Calculated properties

When Cu4KSe3 (#123) is calculated with r2SCAN, from the Fermi surface, the mean plasma frequency is 2.26 eV. We ran DFT (r2SCAN) on PtZrGe (#216) (temperature: 300) and found that its share of the heat-carrying phonons' scattering that is by four-phonon collisions at 300 K by the Boltzmann equation in r2SCAN is 3 %, its free path beyond which half of the heat is carried at 300 K by the Boltzmann equation in r2SCAN is 63.3 nm and its rise in the lattice thermal conductivity in r2SCAN at 300 K with one isotope of each element is 4.8 %. We ran r2SCAN+rVV10 on HgMgBaP (#129) and found that its share of sunlight that a flat surface absorbs is 60 %, its plasmonic quality −ε1/ε2 at 633 nm is 0.00 and its reflectance at 633 nm is 34 %. When In6MgCa (#123) is calculated with DFT (r2SCAN), the width of the hyperbolic range of photon energy is 0.00 eV, the chroma C* is 3, the lightness L* is 94, the redness a* is -1, the yellowness b* is 3 and the least plasma energy over polarisations is 7.50 eV. We ran DFT (r2SCAN) on LaF3 (P63/mmc) and found that its density is 5.92 g/cm³, its energy above competing phases is 19 meV/atom and its cohesive energy is 6.13 eV/atom. Measurements on LaF3 (P-3c1) find a cohesive energy of 6.13 eV per atom (heats of formation). Measurements on LaF3 (phase not stated) find a density of 5.981 g/cm³ (single crystal, 111 K). We ran r2SCAN+rVV10 on tetradymite-type Bi2Te2Se (R-3m) and found that its net moment is 0.00 μB per atom. When Au4Sc (#15) is calculated with DFT (r2SCAN), the energy of formation is -0.53 eV per atom. As measured, Au4Sc (I4/m) has a formation enthalpy of -286.5 kJ/mol (high-temperature direct synthesis calorimetry). We ran r2SCAN+rVV10 on Ag2CaSr2O5 (#71) and found that its net moment is 0.00 μB per atom. We ran DFT (r2SCAN) on RbN3 (#12) and found that its net moment is 0.00 μB per atom. When In2TeSe (#186) is calculated with hybrid DFT (HSE06), the calculated band gap is 1.21 eV. When Ag2SeO4 (#157) is calculated with rev-vdW-DF2, the density is 3.86 g/cm³ and the energy above competing phases is 174 meV/atom. We ran DFT (r2SCAN) on MoLuC2 (#194) and found that its density is 10.35 g/cm³, its cohesive energy is 6.67 eV/atom and its states at Fermi level is 0.51 per eV per atom. When RbNH2SO3 (#8) is calculated with DFT (r2SCAN), the energy of formation is -1.20 eV per atom. When Li2Te (#227) is calculated with DFT (r2SCAN), the density is 3.07 g/cm³, the energy above competing phases is 306 meV/atom and the cohesive energy is 2.70 eV/atom. In experiments on Li2Te (Fm-3m), the cohesive energy is 2.97 eV per atom (heats of formation). In experiments on Li2Te (fluorite, Fm-3m), the density is 3.39 g/cm³ (X-ray). When Sn6ZrF16 (#15) is calculated with hybrid DFT (HSE06), the calculated least direct gap is 5.00 eV. When Pb2Na3Cl7 (#12) is calculated with r2SCAN, of the electrons alone, at long wavelengths, the birefringence is 0.155 and the refractive index is 1.858. When SmTlS2 (#166) (carriers: both) is calculated with a thermal average over PBEsol's bands (fitted to HSE06's), the electrons' conductivity mass on HSE06's bands is 1.302 mₑ and the holes' conductivity mass on HSE06's bands is 0.335 mₑ. We ran r2SCAN+rVV10, from the optical spectrum on In2PdMg2 (#123) and found that its plasma energy of the free electrons is 6.70 eV. We ran DFT (r2SCAN) on LiNa3K2Sb2 (#160) and found that its calculated band gap is 1.61 eV. When AsOBr (P21) is calculated with r2SCAN+rVV10, the volume is 23.5 Å³ per atom. When CdAsP (I212121) is calculated with DFT (r2SCAN), the volume is 23.9 Å³ per atom. We ran the Wannier-Mott model (on r2SCAN's masses and permittivity) on Mg4SbS2Br (#121) and found that its radius of the exciton by the Wannier-Mott model is 12.1 Å and its binding energy of the exciton by the Wannier-Mott model is 0.128 eV. When Sn2HfO4 (#14) is calculated with hybrid DFT (HSE06), the calculated least direct gap is 2.86 eV. We ran DFT (r2SCAN) on Th2CN4 (#194) (remark: without LO-TO splitting) and found that its top optical phonon is 2188 cm⁻¹.